Compound	Space group	observed	Theory	Remark	Calculated band gap [eV]
cubic strontium nitrate	#205	-	HSE06 hybrid DFT	-	5.9
cubic La<sub>3</sub>Au<sub>3</sub>Sb<sub>4</sub>	#220	band gap = 0.15 eV (polycrystal, optical reflectivity)	r2SCAN+rVV10	-	0.7
monoclinic Y<sub>3</sub>Ta<sub>9</sub>O<sub>26</sub>F	#11	-	r2SCANh	-	0.5
Sr2ZrTiN4	P4mm	-	r2SCAN meta-GGA	-	1.3
monoclinic LiLa<sub>2</sub>LuSi<sub>2</sub>O<sub>8</sub>F<sub>2</sub>	#4	-	r2SCAN meta-GGA	-	5.1
tetragonal KGdAc<sub>2</sub>O<sub>4</sub>I<sub>2</sub>	#123	-	HSE06 hybrid DFT	-	3.6
orthorhombic NaNd<sub>12</sub>Te<sub>14</sub>	#25	-	r2SCAN+rVV10	4f levels left out	0.0
monoclinic Cs<sub>15</sub>AgPd<sub>8</sub>I<sub>16</sub>Cl<sub>32</sub>	#8	-	HSEsol	-	2.0
hexagonal NbRe<sub>5</sub>N<sub>3</sub>	#186	-	HSE06 hybrid DFT	-	0.0
tetragonal LiSc<sub>2</sub>Ti<sub>2</sub>N<sub>5</sub>	#86	-	HSE06 hybrid DFT	-	1.3
tetragonal Lu<sub>7</sub>TiPt<sub>16</sub>Cu<sub>8</sub>	#123	-	r2SCAN meta-GGA	-	0.0
AlPaS4	I41/amd	-	HSE06 hybrid DFT	-	2.0
Ba4SrH4(CN2)3	P4/mbm	-	HSE06 hybrid DFT	-	3.3
orthorhombic Sr<sub>3</sub>AcO<sub>3</sub>N	#71	-	PBE0	-	2.1
tetragonal MgAl<sub>3</sub>SnN<sub>5</sub>	#82	-	HSE06 hybrid DFT	-	3.4
CuAu2TaS4	P-42m	-	HSE06 hybrid DFT	-	1.6
tetragonal Ta<sub>2</sub>Co<sub>2</sub>GeSi	#115	-	r2SCAN meta-GGA	-	1.4
monoclinic Ca<sub>3</sub>In<sub>4</sub>Ga<sub>2</sub>As<sub>6</sub>	#12	-	r2SCAN meta-GGA	-	0.1
orthorhombic Li<sub>14</sub>MnN<sub>5</sub>	#65	-	PBE0	-	1.6
monoclinic NaLi<sub>3</sub>TiTeSe<sub>3</sub>	#4	-	HSE06 hybrid DFT	-	2.7
monoclinic MgTa<sub>6</sub>O<sub>16</sub>	#6	-	HSE06 hybrid DFT	-	3.6
triclinic CuSi<sub>5</sub>(P<sub>2</sub>O<sub>7</sub>)<sub>6</sub>	#2	-	HSE06 hybrid DFT	-	0.8
tetragonal NaAlGeSe<sub>4</sub>	#82	-	HSE06 hybrid DFT	-	3.0
tetragonal CuMg<sub>2</sub>AlTe<sub>4</sub>	#82	-	HSE06 hybrid DFT	-	2.6